DFT results

Ba2MgB2O6 [R-3m, No. 166] by HSE06, with r2SCAN's spin-orbit correction => computed bandgap of the photodiode absorber 6.55 eV
CoFeSi [Pnma, No. 62] by r2SCAN+DMFT at 600 K with a fixed double counting => DMFT-calculated visible light transmission (VLT) through a 10 nm metal layer 29 %, band gap in the paramagnetic state (DMFT optics) 0.0 eV, optical spectral weight ratio SW_DMFT/SW_band (0.5 eV cutoff) 97 %, optical absorption coefficient α at λ = 5000 nm (DMFT) 26.0 per μm, reflectance at a wavelength of 5000 nm from dynamical mean-field theory 83 %, share of incident solar energy absorbed by a flat surface in DMFT 44.2 %
CrF3 [R-3c, No. 167] by PBE0 => enthalpy of formation -3.06 eV atom⁻¹ [measured: formation enthalpy -1159 kJ/mol (hexagonal, 298 K)]
SnO(131) surface [Cmcm, No. 63] by r2SCAN+rVV10 (remark: perhaps lowered by a distortion) => E_surf 0.26 J m-2
FeCo4Ga [C2/m] by DFT (r2SCAN) => maximum atomic magnetic moment μ_max 3.01 Bohr magnetons, μ0M 1.67 T, magnitude of the spin polarization at the Fermi level 57 %, magnetic energy difference ΔE = E_other − EFM (lowest-energy other order) 52 meV per magnetic atom
Rh5Ru4(100) surface [I4/mmm, No. 139] by DFT (r2SCAN) => E_surf 2.79 J m-2
Al3Ba2Ge(012) surface [Pmm2, No. 25] by DFT (r2SCAN) => E_surf 0.72 J m-2
HgMg4S5(11-23) surface [R3m, No. 160] by r2SCAN+rVV10 => E_surf 0.77 J m-2
InLa3Te6 [Pnnm, No. 58] by DFT (r2SCAN) => enthalpy of formation -1.51 eV atom⁻¹
Zn3CdO4 [P3m1, No. 156] by r2SCANh => computed min. direct gap 1.41 eV, bandgap calculated with spin–orbit coupling (SOC) 1.40 eV, mass density 6.07 g/cm3, energy relative to the most stable decomposition products 57 meV atom⁻¹ [measured: Zn3CdO4 (alloy, P63mc): band gap 2.46 eV (film, near-band-edge luminescence)]
In4NiCa [Cmcm, No. 63] by r2SCAN, for the best-conducting or the mean polarisation => first plasmon energy Ep (best-conducting or mean polarisation) 11.77 eV
Ca3N [P63/mcm] by DFT (PBEsol) => average volume per atom 28.4 A^3/atom
LuBiS3 [Pnma], temperature: 300 by DFT (r2SCAN) => maximum directional lattice thermal conductivity at 300 K from the Boltzmann transport equation with r2SCAN 2.50 W/m-K, average lattice thermal conductivity κL at 300 K without isotope scattering (Boltzmann transport equation, r2SCAN) 1.59 W/m-K, 4ph scattering rate Γ_4ph normalised by the total rate for heat-carrying modes at 300 K (BTE with r2SCAN force constants) 8.8 %, phonon mean free path at 50% cumulative lattice thermal conductivity at 300 K (BTE, r2SCAN) 12.1 nm, a-axis lattice thermal conductivity at 300 K (r2SCAN, phonon BTE) 0.89 W/m-K, κ_lat,b (300 K, BTE, r2SCAN) 2.50 W/m-K
Mn2NiTe4 [Fd-3m, No. 227] by r2SCAN, from the optical spectrum => plasma frequency of the Drude term 3.08 eV
ScV2O6 [Cm] by Boltzmann equation in r2SCAN+U (remark: without scattering by spins) => lattice thermal conductivity anisotropy κ_max/κ_min at 300 K (r2SCAN+U) 2.35, lowest directional κL at 300 K (r²SCAN+U) 1.52 W/m-K, directionally averaged κL at 300 K (BTE, r2SCAN+U) 2.86 W/m-K
Ir6Bi4O19 [I23, No. 197] by DFT (r2SCAN) => volume-normalized absorption cross-section of a small spherical particle in water, averaged over λ = 400–700 nm 8.3 μm² per μm³